DFT results

## NbMoSi4 in P4/mmm
r2SCAN meta-GGA results
average volume per atom: 14 A^3/atom

## copper indium ditelluride in R3m, rhombohedral
HSE06 hybrid DFT results
average volume per atom: 31 A^3/atom
measured: CuInTe2 (I-42d): volume 29.33 Å³/atom (diffraction)

## In2Al2SbAs3 in P-4m2
r2SCAN meta-GGA results
average volume per atom: 27 A^3/atom

## barium metaniobate in C2/m, monoclinic
DFT (PBEsol) results
average volume per atom: 15 A^3/atom
measured: BaNb2O6 (P21/c): volume 13.86 Å³/atom (diffraction)

## RuCu3Ni2 in P3m1
DFT (PBEsol) results
average volume per atom: 12 A^3/atom

## WC-type vanadium mononitride in P-6m2, hexagonal
PET-MAD-S 1.6 (machine-learned potential) results
average volume per atom: 9 A^3/atom
measured: VN (Fm-3m): volume 8.79 Å³/atom (diffraction)

## graphite (carbon) in P63/mmc, hexagonal, -1% axial strain in the [1-100] direction
DFT-LDA results
average volume per atom: 9 A^3/atom
measured: unstrained C (P63/mmc): volume 8.82 Å³/atom (diffraction)

## AgAlS2 in P3m1
HSE06 hybrid DFT results
average volume per atom: 18 A^3/atom
measured: volume 18.14 Å³/atom (diffraction)